Nb7Co6 μ phase, (0001)-plane biaxial strain: -0.75%; GGA-PBE; density of electronic states g(E) within roughly 0.4 eV on either side of the Fermi level 1.113 states/eV per atom; E(ε) − E(0) 2.136 meV per atom; mean biaxial stress (tension positive) -2.945 GPa
HfSnO4 (P4/mmm); HSE06@PBE; theoretical Eg 2.4 eV
HfMo (Cmmm); GGA-PBE (remark: without LO-TO splitting); top zone-centre optical mode 171 cm⁻¹
Cu3PAs (P-6m2); GGA-PBEsol; formation energy from the elements 0.2 eV atom⁻¹
SrZrC4 (C2/m); GGA-PBEsol; formation energy from the elements 0.0 eV atom⁻¹
w-BN (P63mc), -2.25% biaxial strain in the (0001) plane; PW91; cell volume per atom 6 Å^3/atom; vs measured: unstrained BN (F-43m): volume 5.91 Å³/atom (diffraction)
W2SSe3 (P-6m2); GFN1-xTB (tight binding); cell volume per atom 18 Å^3/atom
InGa2SbBi2 (P3m1); PET-OMAD-S (machine-learned potential); min. optical phonon freq. at Γ (imag. as negative) 23.04 cm⁻¹